First-principles data

With PBE, we obtain for Rb<sub>2</sub>MoO<sub>4</sub> (space group No. 12) a computed band gap of 4.35 eV.

In experiments on Li2CuO2 (Immm), the volume is 9.80 Å³/atom (diffraction). Calculations on Li<sub>2</sub>CuO<sub>2</sub> (space group No. 71) with r2SCAN yield a volume of 9.8 Å³ per atom.

With r2SCAN+rVV10, we obtain for Sr<sub>2</sub>ThS<sub>3</sub> (space group No. 194) a formation energy of -2.28 eV per atom.

With r2SCAN+rVV10, we obtain for CsBSe<sub>3</sub> (space group No. 9) a shear modulus of 9 GPa and a Young's modulus of 23 GPa.

Calculations on AsTeCl (space group No. 164) with r2SCAN+D4 yield a density of 4.74 g/cm³ and an energy above competing phases of 39 meV/atom.

With r2SCAN, we obtain for Li<sub>3</sub>TaS<sub>4</sub> (space group No. 31) a net magnetic moment of 0.00 μB per atom.

With r2SCAN, we obtain for Cr<sub>2</sub>ReSi<sub>6</sub> (space group No. 139) a bulk modulus of 224 GPa.

With HSE06, we obtain for LiRaSF (space group No. 129) a volume of 21.1 Å³ per atom.